NiPtRh2 [P3m1, No. 156] by PET-OMat-S (machine-learned potential) -> formation energy 0.04 eV/atom
simple cubic Bi [Pm-3m] by PET-OMat-S (machine-learned potential) -> energy relative to the R-3m structure 53.10 meV/atom
ZrSiO4 [P21, No. 4] by TPSS (remark: doubtful: it includes the strain energy of another functional's geometry) -> formation energy -2.95 eV/atom; vs experiment: ZrSiO4 (I41/amd): formation enthalpy -2035 kJ/mol (powder, 298 K, oxide melt solution calorimetry)
Ba2SbTaO6 [R-3, No. 148] by DFT (PBEsol) -> volume 15.1 Å³/atom
Ga3Ni2 [P-3m1, No. 164] by DFT (PBEsol) -> volume 13.6 Å³/atom; vs experiment: volume 13.89 Å³/atom (diffraction)
Mo2Ti5C3N4 [Cm, No. 8], +3% biaxial strain in the (001) plane by MACE-MPA-0 (machine-learned potential) -> energy relative to the unstrained cell 31.21 meV/atom, mean in-plane stress, positive in tension 15.82 GPa
ZrGeO4 [I-4m2, No. 119], at 8 GPa by rigid-ion Morse (force field) (remark: doubtful: it relaxed to a cell whose proportions differ from the given one's by over 8%) -> volume 11.9 Å³/atom; vs experiment: ZrGeO4 (I41/a) at ambient pressure: volume 10.41 Å³/atom (diffraction)
V3Al3N8 [Pm, No. 6], +0.5% biaxial strain in the (100) plane by SevenNet-l3i5 (machine-learned potential) -> volume 12.1 Å³/atom
TiSi2O6 [C2], +2% uniaxial strain along [010] by DFT-LDA -> calculated band gap 4.25 eV
Zr3N2O3 [Cmc21, No. 36], -2.25% biaxial strain in the (001) plane, other dimensions held by AM05 -> mean electron effective mass 1.03 m_e
CdPbSe2 [P4mm], at 1 GPa by r2SCAN+rVV10 -> lattice constant a 5.236 Å, lattice constant c 3.897 Å, density 7.423 g/cm³, mean distance to the nearest neighbour 2.763 Å, shortest distance from Se to its first shell of neighbours 2.674 Å, longest distance from Se to its first shell of neighbours 2.674 Å
ordered RuGe0.25Si0.75 [R3, No. 146] by PET-MAD-S 1.6 (machine-learned potential) -> bulk modulus 159 GPa